Calculated properties

DFT (PBEsol) gives a sheet of MoTeSe a mean in-plane Young's modulus of the sheet of 107.6 N/m.
r2SCAN+rVV10 predicts that GeSn₃Zn₂O₆ (space group P4mm) has a density of 5.549 g/cm³, a mean distance to the nearest neighbour of 2.090 Å, a lattice constant a of 3.817 Å, a lattice constant c of 13.47 Å and a mean distance from the Ge site to its 4 nearest neighbours of 2.122 Å.
r2SCAN meta-GGA predicts that Al4SeS3 (space group P-3m1) (P-3m1 order with 17% unlike pairs) has a hole mass (harmonic mean over directions) of 0.576 m_e.
SevenNet-0 (machine-learned potential) gives Ga₃AsSb₂ (space group P3m1) a volume of 27.9 Å³/atom.
HSE06 hybrid DFT predicts that a 2D sheet of SnAs₂Se₄ (remark: doubtful: the step to a band edge, which was taken from another method's bands, may not hold here) has a calculated smallest direct gap of 0.411 eV.
r2SCAN meta-GGA predicts that BiSbS₃ (space group Immm) has a density of 5.582 g/cm³, a mean distance to the nearest neighbour of 2.629 Å, a lattice constant a of 4.559 Å, a lattice constant b of 4.993 Å, a lattice constant c of 22.32 Å and a mean distance from the S site to its 6 nearest neighbours of 3.001 Å.
DFT (PBE) gives Sc₂InAlN₄ (space group C2/m) (+0.8% [100] uniaxial strain) (remark: doubtful) a mean electron mass of 0.64 m_e.
GW (G0W0 from PBEsol) gives Ga3AlN4 (space group P3m1) a calculated smallest direct gap of 3.351 eV. As measured, Ga3AlN4 (alloy, P63mc) has a band gap of 3.95 eV (film, 106 nm, 300 K, spectroscopic ellipsometry).
DFT (PBEsol) gives TiWRu2 (space group P4/mmm) a bulk modulus of 280 GPa.
LAK predicts that In₅Al₂PAs₆ (space group Imm2) (ε_biax = -1% in the (001) plane) has a calculated band gap of 1.26 eV.
DFT (PBE) gives La₂YLuO₆ (space group Pm) (+1.5% [100] uniaxial strain) a volume of 15.0 Å³/atom.
DFT (PBE) predicts that CaZrRh₂In₁₀ (space group Pmmm) (-1.2% [001] uniaxial strain) has a longest distance from Rh to its first shell of neighbours of 2.783 Å and a mean transverse strain of 0.340 %.
MACE-MPA-0+D3(BJ) (machine-learned potential) gives HfSiC2 (space group P3m1) an energy of formation of -0.08 eV/atom.
DFT (PBE) predicts that SnGeSi2O8 (space group C2) (-1% uniaxial strain along [100]) has a mean electron mass of 0.61 m_e.
DFT (PBEsol) predicts that monoclinic Ni₄B₃ has a volume of 8.3 Å³/atom. In the lab, it shows a volume of 8.52 Å³/atom (diffraction).
DFT (PBE) predicts that La₂Zn₁₇ (space group R-3m) has an energy of formation of -0.26 eV/atom. Measurements on La2Zn17 (R-3m) find a formation enthalpy of -473 kJ/mol (give or take 0.036, at 298 K, by solution calorimetry in tin).
DFT (PBE) predicts that Sr₂HfZrO₆ (space group P4/mbm) (+2.4% biaxial (001) strain at constant perpendicular cell length) has a mean distance to the nearest neighbour of 2.226 Å, a shortest distance from Hf to its first shell of neighbours of 2.080 Å and a longest distance from Hf to its first shell of neighbours of 2.130 Å.
DFT (PBE) predicts that a 2D sheet of PtSe₂ (in-plane εxx = εyy = +3%) has a lowest optical phonon at the zone centre (negative if imaginary) of 162.2 cm⁻¹.
DFT (PBEsol) predicts that Ge has a density of states within about 0.2 eV of the Fermi level of 0.018 states/eV per atom, a shear modulus (Hill average) of 48.01 GPa, a Young's modulus (Hill average) of 116.3 GPa, an elastic constant C11 of 114.4 GPa, an elastic constant C12 of 43.71 GPa and an elastic constant C44 of 58.91 GPa. When it is measured, the shear modulus is 56.6 GPa (diamond, isotropic polycrystal average), the Young's modulus is 130 GPa, the C11 is 128.4 GPa (single crystal), the C12 is 48.2 GPa (single crystal) and the C44 is 67.2 GPa (single crystal).
DFT (PBE) gives AgCu₂Al (space group F-43m) a lattice constant a of 6.086 Å, a density of 7.720 g/cm³, a mean distance to the nearest neighbour of 2.635 Å, a shortest distance from Al to its first shell of neighbours of 2.635 Å and a longest distance from Al to its first shell of neighbours of 2.635 Å.
PBE+D3(BJ) gives Sn₄S₅Se₃ (space group P3m1) a lattice constant a of 3.730 Å, a lattice constant c of 23.65 Å, a density of 5.083 g/cm³, a mean distance to the nearest neighbour of 2.634 Å, a shortest distance from S to its first shell of neighbours of 2.598 Å and a longest distance from S to its first shell of neighbours of 2.606 Å.
PET-MAD-S 1.6 (machine-learned potential) gives KInSn₂O₆ (space group P4/mmm) (P = 5 GPa) a volume of 12.6 Å³/atom.
DFT (PBE) gives IrCo₃Si₄ (space group R3) (ε_biax = -3% in the (0001) plane) (remark: without LO-TO splitting) a top optical phonon of 440 cm-1.
DFT (PBEsol) predicts that ScPtSb (space group F-43m) (on the lattice of ScNiSb) (remark: without LO-TO splitting) has a top optical phonon of 293 cm-1.
r2SCAN+D3(BJ) gives Au₂CuSn (space group P2₁/m) (remark: doubtful: it includes the strain energy of another functional's geometry) an energy of formation of -0.01 eV/atom.
GW (G0W0 from PBEsol) predicts that Ga₄PAs₃ (space group Amm2) has a calculated smallest direct gap of 1.147 eV. Experimentally, Ga4PAs3 (alloy, F-43m) has a band gap of 1.72 eV (film, photoluminescence).
SevenNet-l3i5+D3(BJ) (machine-learned potential) predicts that NaLaPb₂O₆ (space group I-42m) has a volume of 14.6 Å³/atom.
HSE06@PBE gives a 2D sheet of BiSb₃Se₃Te₃ a calculated smallest direct gap of 1.308 eV.
DFT (PBE) predicts that a 2D sheet of WMoS₄ (+1% in-plane uniaxial strain perpendicular to the shortest lattice vector) has a calculated smallest direct gap of 1.780 eV.
DFT (PBEsol) predicts that TaMn6Al3As3 (space group P-6m2) has a volume of 13.5 Å³/atom.
DFT (PBE) predicts that Si₃CO₈ (space group C2/m) (P = 4 GPa) has a longest distance from Si to its first shell of neighbours of 1.913 Å and a change in volume of -2.634 %.
B3LYP predicts that spinel ZnSc₂O₄ (ε_biax = +2% in the (001) plane) has a calculated smallest direct gap of 5.119 eV.